At the PBEsol level, Ta$_7$Pt$_6$ [#166] shows a DOS near E$_F$ (about ±0.4 eV) of 0.705 states/eV per atom.

At the HSE06 level, Ba$_2$SrAg$_3$In$_9$ [#42] shows a DOS near E$_F$ (about ±0.4 eV) of 0.375 states/eV per atom.

According to LDA, HfTa$_2$Pt$_2$S$_{10}$ [#12] ((001) biaxial strain, ε = +1.5%) has a DOS near E$_F$ (about ±0.4 eV) of 0.311 states/eV per atom.

According to rMS-RPBEl, ordered Cu$_5$Al$_{0.5}$In$_{0.5}$ [#189] ((0001) biaxial strain, ε = -1%) has a DOS near E$_F$ (about ±0.4 eV) of 0.278 states/eV per atom.

According to r2SCAN+D3(BJ), C₆H₁₄AgN₄O₁₂ [P1̄, no. 2] (+2% (001) biaxial strain, out-of-plane dimension fixed) (remark: doubtful: the average over energy may be far from the value at the Fermi level itself, and can even change the other way) has a DOS near E$_F$ (about ±0.4 eV) of 0.086 states/eV per atom.

According to LDA, C$_4$N$_5$S$_3$ [#2] (+2% [010] uniaxial strain, lateral dimensions fixed) has a DOS near E$_F$ (about ±0.4 eV) of 0.188 states/eV per atom.

At the HSE06 level, Au7AgPdSn3 [Imm2] shows a DOS near E$_F$ (about ±0.4 eV) of 0.228 states/eV per atom.

At the r2SCAN level, MnCo3Ga2 [P-3m1] (at 1.5 GPa) shows a DOS near E$_F$ (about ±0.4 eV) of 0.601 states/eV per atom, a spin polarisation near the Fermi level of 19.59 % and a highest spin moment of any atom of 3.236 Bohr magnetons.

At the r2SCAN level, Co$_9$AgCu$_2$ [#2] (P$\bar{1}$ ordering, 50% unlike pairs) shows a DOS near E$_F$ (about ±0.4 eV) of 0.800 states/eV per atom, a spin polarisation near the Fermi level of -68.21 % and a highest spin moment of any atom of 1.982 Bohr magnetons.

According to r2SCAN, SnPbGe$_3$Si [#9] has a DOS near E$_F$ (about ±0.4 eV) of 0.058 states/eV per atom and an E − E(Cm order, 71% unlike pairs) of 0.220 meV/atom.

At the r2SCAN level, HfMo$_2$VN$_4$ [#8] (remark: doubtful: the cells may differ in a second way, such as a distortion that only some of them made, so their differences needn't come from the stated change) shows a DOS near E$_F$ (about ±0.4 eV) of 0.359 states/eV per atom.

At the r2SCAN level, Zr2CrMnCo2 [Cmcm] (+3% biaxial strain in the (100) plane) (remark: doubtful: it relaxed to a cell whose proportions differ from the given one's by over 8%) shows a DOS near E$_F$ (about ±0.4 eV) of 0.734 states/eV per atom, a spin polarisation near the Fermi level of -2.87 %, a highest spin moment of any atom of 3.241 Bohr magnetons, a ΔE vs. the undeformed cell of 19.91 meV/atom and a ⟨σ$_∥$⟩ (tension positive) of 6.752 GPa.

At the r2SCAN level, Co$_4$CuSe$_8$ [#216] (+1% (111) biaxial strain, out-of-plane dimension fixed) shows a DOS near E$_F$ (about ±0.4 eV) of 0.527 states/eV per atom, a ΔE vs. the undeformed cell of 1.698 meV/atom and a ⟨σ$_∥$⟩ (tension positive) of 1.526 GPa.

According to GFN1-xTB (tight binding), TaNb$_2$WSe$_8$ [#25] has a DOS near E$_F$ (about ±0.4 eV) of 0.692 states/eV per atom.

At the MS-PBEl level, Mn3Cd11 [C2/m] shows a DOS near E$_F$ (about ±0.4 eV) of 0.453 states/eV per atom, a spin polarisation near the Fermi level of -34.61 % and a highest spin moment of any atom of 3.965 Bohr magnetons.

According to r2SCAN, MnRh$_2$Al$_4$ [#123] (fixed MnRh$_2$Cd$_4$ cell) has a DOS near E$_F$ (about ±0.4 eV) of 0.478 states/eV per atom, an arithmetic mean of the Voigt and Reuss shear moduli of 36.00 GPa, a Young's modulus E in the Hill approximation of 84.52 GPa, a c$_{11}$ of 109.5 GPa, a c$_{12}$ of -5.26 GPa and a c$_{13}$ of 30.11 GPa.

Measurements on unstrained Mn3Sn2 (Pnma) find an ordered moment of 2.3 μB (powder, for Mn, neutron diffraction at low temperature). According to LDA, Mn$_3$Sn$_2$ [#62] (+5.4% [100]/[010] shear strain) has a DOS near E$_F$ (about ±0.4 eV) of 1.106 states/eV per atom, a spin polarisation near the Fermi level of 4.81 % and a highest spin moment of any atom of 2.255 Bohr magnetons.

According to r2SCAN, ordered Cu$_2$Al$_{0.5}$In$_{0.5}$S$_3$ [#8] has a DOS near E$_F$ (about ±0.4 eV) of 0.520 states/eV per atom.

According to rMS-RPBEl, ScHf$_3$C$_2$Te$_2$ [#164] (P$\bar{3}$m1 ordering, 0% unlike pairs) has a DOS near E$_F$ (about ±0.4 eV) of 0.277 states/eV per atom.

At the SCAN+rVV10 level, La3Rh4Ge4 [Immm] (+3% biaxial strain in the (001) plane) shows a DOS near E$_F$ (about ±0.4 eV) of 0.614 states/eV per atom.

At the r2SCAN+SOC level, YScZnIn [#129] shows a DOS near E$_F$ (about ±0.4 eV) of 0.607 states/eV per atom.

According to HSE06+D3(BJ), ordered TaMoS$_{3.5}$Te$_{0.5}$ [#156] (+1% [1$\bar{1}$00] uniaxial strain, lateral dimensions fixed) has a DOS near E$_F$ (about ±0.4 eV) of 0.286 states/eV per atom.

At the LAK level, Hf$_4$CoP [#124] ([001] axis strained uniaxially by -0.75%) shows a DOS near E$_F$ (about ±0.4 eV) of 0.823 states/eV per atom.

At the rVV10 level, Pb$_2$VMo$_2$Se$_{10}$ [#164] shows a DOS near E$_F$ (about ±0.4 eV) of 0.767 states/eV per atom, a spin polarisation near the Fermi level of 16.89 % and a highest spin moment of any atom of 1.291 Bohr magnetons.

According to LDA, Mn$_2$Hf$_2$CSi$_2$ [#139] (↑↓↑↓ spin stacking of (001) planes) has a DOS near E$_F$ (about ±0.4 eV) of 0.739 states/eV per atom and a highest spin moment of any atom of 0.693 Bohr magnetons.

At the r2SCAN-L level, WMo$_2$O$_8$ [#164] ((001) biaxial strain, ε = +1%) shows a DOS near E$_F$ (about ±0.4 eV) of 0.298 states/eV per atom.

At the vdW-DF-cx level, Ni$_2$MnFe [#25] shows a DOS near E$_F$ (about ±0.4 eV) of 1.246 states/eV per atom, a spin polarisation near the Fermi level of 19.18 % and a highest spin moment of any atom of 2.525 Bohr magnetons.

At the TM level, UCo4B [P6/mmm] (remark: doubtful) shows a DOS near E$_F$ (about ±0.4 eV) of 1.038 states/eV per atom, a spin polarisation near the Fermi level of -38.70 % and a highest spin moment of any atom of 1.737 Bohr magnetons.

According to HSE06, Fe$_2$NiB [#82] (+1% [001] uniaxial strain, lateral dimensions fixed) has a DOS near E$_F$ (about ±0.4 eV) of 0.323 states/eV per atom, a spin polarisation near the Fermi level of -38.22 % and a highest spin moment of any atom of 3.148 Bohr magnetons.

According to r2SCAN+D3(BJ)-ATM, Ti$_8$AgPdZn$_2$ [#139] ([001] axis strained uniaxially by +1%) has a DOS near E$_F$ (about ±0.4 eV) of 0.675 states/eV per atom, a ΔE vs. the undeformed cell of 0.267 meV/atom and a longitudinal stress in uniaxial tension (+) or compression (−) of 0.599 GPa.

As measured, Fe2PO5 (Pnma) has an ordered moment of 4.22 μB (for Fe, the larger of two iron sites, at 12.1 K). According to rSCAN, β-Fe$_2$PO$_5$ [#141] (remark: not the ground state) has a DOS near E$_F$ (about ±0.4 eV) of 0.150 states/eV per atom, a spin polarisation near the Fermi level of -99.79 % and a highest spin moment of any atom of 3.965 Bohr magnetons.

At the LDA level, PtMoO$_4$ [#13] shows a DOS near E$_F$ (about ±0.4 eV) of 0.409 states/eV per atom.